Simulation summary

AgSbS [Pnma] by r²SCAN => formation energy per atom -0.14 eV/atom
MnRhAl2 [I4/mmm] by r²SCAN => density 6.44 g/cm^3, ΔE vs. competing phases 53 meV atom⁻¹, atomization energy per atom 4.66 eV/atom, electronic density of states at the Fermi level N(E_F) 0.38 per eV per atom
Bi3Sb [R3m] by HSE06 with spin-orbit coupling => calculated VBM–CBM gap 0.00 eV
RbSn3Te4 [Cmmm], (010) surface, another cut by r2SCAN+rVV10 (remark: perhaps lowered by a distortion) => surface energy per unit area 0.24 J/m2
CaNb2O4 [Pbcm], (001) facet by r2SCAN+rVV10 => ionization potential (semilocal DFT) 3.62 eV, semi-local DFT electron affinity (EA) 2.11 eV
CdInSbTe [Pmn2_1] by HSE06+D3 => formation energy per atom -0.28 eV/atom
Sc2Zr [C2/m] by r2SCAN+rVV10 => calculated VBM–CBM gap 0.00 eV
CdZnSn2As4 [I-4], indium-for-cadmium substitution by a hydrogen-like model (on r2SCAN's band mass) (remark: a hydrogen-like estimate) => E_C − E_D (HSE06) 0.00 eV, deepest defect transition level measured from the nearer of the VBM and CBM (HSE06) 0.00 eV
MnCo3Ge2 [P-3m1] by r²SCAN => elongation of the Wulff polyhedron 1, flatness of the minimum-surface-energy crystal shape 1.26, weighted surface energy γ̄ (Wulff shape) 1.526 J/m2, 5 nm particle formation energy -0.017 eV/atom, sphericity of the equilibrium crystal shape 0.91
Ti4NiSb2 [I4/mcm] by r²SCAN => elongation of the Wulff polyhedron 1.4, flatness of the minimum-surface-energy crystal shape 1, percentage of total facet area from the dominant form in the equilibrium morphology 55.8 %, weighted surface energy γ̄ (Wulff shape) 1.19 J/m2, 5 nm particle formation energy -0.337 eV/atom, sphericity of the equilibrium crystal shape 0.90
AgGaTeSe [Cc] by r²SCAN => cell volume per atom 27.7 Å³ per atom
calcite-type SrCO3 [R-3c] by HSE06 => calculated VBM–CBM gap 6.50 eV
Al8Si [I4/mmm] by r²SCAN => formation energy per atom 0.06 eV/atom
Li2O [Fm-3m] by an optimally tuned hybrid (PBE-based) => calculated E_g^dir − E_g (optimally tuned hybrid) 0.54 eV, tuned SR EXX fraction 34.8 %, Wannier function spread (tuning orbital) 0.92 Å²
Sc5Rh2Ga4 [Pbam], (010) facet by r²SCAN => vacuum work function 3.63 eV
C15 CaNi2 [Fd-3m] by r²SCAN (remark: the magnetic order is undecided) => magnetic moment 0.13 Bohr magnetons per atom
Sr12Co6Si11O39(CO3) [P1] by r2SCAN+U => magnetic moment 0.00 Bohr magnetons per atom
Bi2CoFeO6 [P4mm] by r²SCAN => formation energy per atom -1.36 eV/atom
AgCd2GaS4 [Pmn21] by r²SCAN => high-frequency dielectric constant ε_∞ (r2SCAN) 5.72
BaCu2V2O8 [I-42d] by r2SCAN+U => cell volume per atom 12.8 Å³ per atom [experimental value: volume 12.72 Å³/atom (diffraction)]
Ti6HgBi [Pm-3], (111) surface by r²SCAN => vacuum work function 3.60 eV
Sc2N [Fd-3m] by r²SCAN => modulus of rigidity (G) 66 GPa, Young modulus 165 GPa
CsBi5Te8 [C2/m] by r2SCAN+rVV10 => cell volume per atom 38.0 Å³ per atom
β-DyAl3 by GGA-PBEsol => compression modulus 82 GPa